Calculated properties

[SevenNet-0 (machine-learned potential)] sodium lithium rhenium oxide (Na3Li2ReO6) (#5): GH = 34.92 GPa, E_VRH = 88.01 GPa, highest zone-center phonon frequency of the computed cell = 755.9 cm⁻¹, E_mix (ref. Na5ReO6 and Li5ReO6, both C2/m) = 16.18 meV/atom, Poisson's ratio from the Hill-averaged bulk and shear moduli = 0.260, longitudinal wave speed cL in a polycrystal = 4.890 km s⁻¹
[DFT (PBEsol)] BiNbO4 (I41/amd): V/N = 16 Å³ per atom; vs experimental value: BiNbO4 (P-1): volume = 13.55 Å³/atom (diffraction)
[PBEsol+D3(BJ)] In2PAs (R3m), (11-20) surface, 6.4 Å film (remark: doubtful: it includes the strain energy of another functional's geometry): surface energy per unit area = 0.9 J m-2
[DFT (PBE)] CsRbFCl (#99), neutral vacancy on the Cl sublattice, 32-atom cell, μi = μi(pure element): defect formation enthalpy ΔHf = 4.4 eV
[PET-OMat-S (machine-learned potential)] Ag3Cr3SeS2Te3 (Cm): highest zone-center phonon frequency of the computed cell = 253.2 cm⁻¹, E_mix (ref. AgCrSeTe and AgCrSTe, both R3m) = -0.503 meV/atom
[DFT (PBE)] PdNiGeSi(100) surface (#31), 5.2 Å thick: vacuum work function = 4.5 eV
[PBE+D3(BJ)] niobium molybdenum sulfide (NbMoS4) (#12), 2D form, 2 monolayers: cleavage energy Ecl = 0.6 J m-2
[DFT (PBE)] Co-Cu compound CoCu3 (#225): average DOS within approximately ±0.2 eV of the Fermi level = 1.415 states/eV per atom, mean Fermi velocity ⟨vF⟩ = 1.900 10⁵ m/s, spin polarization near EF = -75.43 %, largest on-site spin moment = 1.537 μ_B